First-principles data

As measured, YCu (Pm-3m) has a = 3.477 Å (300 K). RPBE gives YCu (space group Pm-3m) a lattice constant a of 3.522 Å.